When orthorhombic Au$_2$CuAgIn$_4$Te$_8$ [Amm2] ((001)-plane biaxial strain: +3%) is calculated with DFT (r2SCAN), the volume is 33.3 Å³ per atom.
When Sr3C [Cmme] (at 2 GPa) is calculated with optB88-vdW, the volume is 32.6 Å³ per atom.
In the lab, TaO2 (I41/a) shows a volume of 11.31 Å³/atom (diffraction). When rutile TaO$_2$ is calculated with DFT (r2SCAN), the volume is 11.8 Å³ per atom.
When Ruddlesden–Popper Sr$_4$Cr$_3$O$_{10}$ ((001)-plane biaxial strain: +1.6%) is calculated with DFT (PBEsol) (remark: not the ground state), the volume is 11.8 Å³ per atom.
We ran DFT (PBEsol) on AuBiS [P1] and found that its volume is 25.8 Å³ per atom.
We ran DFT (PBEsol) on triclinic Ag$_2$CuAsO$_4$ [P1] and found that its volume is 13.2 Å³ per atom.
We ran DFT (PBEsol) on CaRh3Si2 [P6/mmm] and found that its volume is 15.9 Å³ per atom.
We ran DFT (r2SCAN) on monoclinic Rb$_2$InGaAs$_2$O [Cm] and found that its volume is 26.2 Å³ per atom.
When orthorhombic Ag$_2$InAsS$_4$ [Ama2] is calculated with DFT (r2SCAN), the volume is 24.2 Å³ per atom.
When orthorhombic Mn$_2$Pd$_3$Ni$_3$ [Pmmm] is calculated with DFT (r2SCAN), the volume is 13.1 Å³ per atom.
When rhombohedral K$_2$NaYCl$_6$ [R-3] ((0001)-plane biaxial strain: +3%) is calculated with DFT (PBEsol), the volume is 29.1 Å³ per atom.
In the lab, unstrained V3Sn (Pm-3n) shows a volume of 15.23 Å³/atom (diffraction). We ran DFT (PBEsol) on A15 V$_3$Sn ((111)-plane biaxial strain: -1.5%) and found that its volume is 14.6 Å³ per atom.
When cubic AlYCu$_2$ [Fm-3m] is calculated with OFR2, the volume is 16.3 Å³ per atom.
Experiment gives KInSe2 (C2/c) a volume of 31.17 Å³/atom (diffraction). When KInSe2 [I-42d] is calculated with hybrid DFT (HSE06), the volume is 33.5 Å³ per atom.
When monoclinic K$_2$OsO$_2$F$_4$ [C2/m] is calculated with MACE-MPA-0 (machine-learned potential), the volume is 16.8 Å³ per atom.
When rhombohedral SbAlF$_6$ [R-3] is calculated with PET-OMat-S (machine-learned potential), the volume is 15.0 Å³ per atom.
When SrLiSb (Pnma) is measured, the volume is 27.29 Å³/atom (diffraction). When hexagonal SrLiSb [P6$_3$/mmc] is calculated with optPBE-vdW, the volume is 28.4 Å³ per atom.
We ran hybrid DFT (HSE06) on monoclinic W$_2$Ru$_3$Ni [Cm] and found that its volume is 13.8 Å³ per atom.
When monoclinic Ti$_4$NbMo$_3$Fe$_4$ [P2/m] is calculated with DFT (PBEsol), the volume is 14.3 Å³ per atom.
We ran DFT (PBEsol) on monoclinic In$_2$AlP$_2$As [Cm] and found that its volume is 24.4 Å³ per atom.
We ran DFT (r2SCAN) on tetragonal HfFe$_4$Al$_8$ [I4/mmm] (P = 5 GPa) (remark: doubtful) and found that its volume is 13.5 Å³ per atom.
As measured, CsSbF4 (Pbam) has a volume of 20.03 Å³/atom (diffraction). When monoclinic CsSbF$_4$ [C2] is calculated with SevenNet-0 (machine-learned potential), the volume is 23.2 Å³ per atom.
When hexagonal V$_2$MoSe$_4$Te$_2$ [P-6m2] is calculated with r²SCAN+rVV10, the volume is 23.0 Å³ per atom.
When trigonal Al$_6$Se$_5$S [P3m1] ((0001)-plane biaxial strain: -1.5%) is calculated with rev-vdW-DF2, the volume is 24.0 Å³ per atom.